Calculated properties

r²SCAN run on V3Re3OsGe in R-3m, (10-11) surface finished: E_surf = 2.86 J/m²
GGA-PBEsol run on Sr3TeO6 in Pa-3 finished: V/N = 15.2 A^3/atom; vs experiment: Sr3TeO6 (P-1): volume = 14.36 Å³/atom (296 K, diffraction)
r²SCAN run on Ba2CaB6O12 in #148 finished: magnetic moment per atom = 0.00 μ_B/atom
r²SCAN run on Ni3Ir2Zn4GeSb in Cmmm finished: shear modulus of elasticity = 38 GPa, modulus of elasticity = 93 GPa
r²SCAN+rVV10 run on CsHf2Ti4GaSi9Te2 in #25 finished: magnetic moment per atom = 0.00 μ_B/atom
r²SCANh run on Cd3I5 in C2/m finished: formation enthalpy = -0.71 eV per atom
r²SCAN run on NiAlSi in #216, (1 0 0) face, spin-restricted finished: E_surf = 2.13 J/m²
r²SCAN+rVV10 run on (As4S4)(S8)4 in #21 finished: magnetic moment per atom = 0.00 μ_B/atom
r²SCAN run on CaRhGe3 in Pm-3n finished: magnetic moment per atom = 0.00 μ_B/atom
r²SCAN+rVV10 run on Gd4IrTe3 in #11, (0 0 1) face finished: electron work function = 3.13 eV
r²SCAN+rVV10 run on LiAgHgGeSe4 in I-4 finished: calculated density = 5.82 g/cm^3, energy relative to competing phases = 12 meV per atom, crystal binding energy relative to isolated atoms = 3.03 eV per atom
rev-vdW-DF2 run on SrIrIn2 in #63 finished: calculated density = 8.81 g/cm^3, energy relative to competing phases = -40 meV per atom, DOS at E_F = 0.46 per eV per atom
an optimally tuned hybrid (PBE-based) run on SrBi2O6 in #162 finished: optimally tuned short-range exact-exchange fraction = 19.9 %, position variance ⟨r²⟩ − ⟨r⟩² of the tuning Wannier function = 0.96 Å²
HSE06 with spin-orbit coupling run on RbKCu2Te2 in Cm finished: calculated band gap = 1.24 eV
r²SCAN run on Sc4AsTe4 in #87 finished: V/N = 27.0 A^3/atom
r²SCAN+U run on nickel orthovanadate in #212 finished: V/N = 10.7 A^3/atom; vs experiment: Ni3V2O8 (Cmce): volume = 10.74 Å³/atom (diffraction)
r²SCAN run on Mn2Ir3PdAu in #65 finished: bulk modulus K = 203 GPa
r²SCAN run on Nb3S5 in #86, (1 0 0) face finished: E_surf = 0.42 J/m²
r²SCAN run on TcGa2Al in #136 (remark: the magnetic order is undecided) finished: magnetic moment per atom = 0.20 μ_B/atom
r²SCAN run on PbMg(BO3)2 in #148 finished: formation enthalpy = -2.25 eV per atom
r²SCAN run on CaYNiGa3 in #8 finished: V/N = 19.4 A^3/atom
r²SCAN+rVV10 run on ZrOSe in #198 finished: magnetic moment per atom = 0.00 μ_B/atom
r²SCAN+rVV10 run on Ca16Si3Sb2Te7 in #1 finished: calculated band gap = 1.29 eV
GGA-PBEsol run on ScNi4Sb2 in P42/mnm finished: calculated density = 8.29 g/cm^3, energy relative to competing phases = 105 meV per atom, DOS at E_F = 0.57 per eV per atom
r²SCAN run on ZrSn2O6 in P-31m finished: V/N = 12.2 A^3/atom
r²SCAN run on CuGaSi2P4 in #7 finished: calculated density = 3.54 g/cm^3, energy relative to competing phases = 10 meV per atom, crystal binding energy relative to isolated atoms = 4.05 eV per atom
r²SCAN run on Ni2Pt in #71 finished: calculated density = 14.04 g/cm^3, energy relative to competing phases = 15 meV per atom, crystal binding energy relative to isolated atoms = 5.06 eV per atom, DOS at E_F = 1.11 per eV per atom
r²SCAN run on germanium monoarsenide in #160 finished: V/N = 23.2 A^3/atom
r²SCAN run on Rb2CuAs in #63 finished: formation enthalpy = -0.41 eV per atom
r²SCAN run on Mg10Hg2B18O39 in #8 finished: shear modulus of elasticity = 84 GPa, modulus of elasticity = 219 GPa
RPBE run on Ta7WSi16 in #22, (1 0 3) face finished: H adsorption energy (RPBE) = -0.12 eV, N adsorption energy (RPBE) = -0.65 eV, ΔE_H* − ΔE_N* (RPBE) = 0.53 eV
r²SCAN+rVV10 run on elemental magnesium in #223 finished: magnetic moment per atom = 0.00 μ_B/atom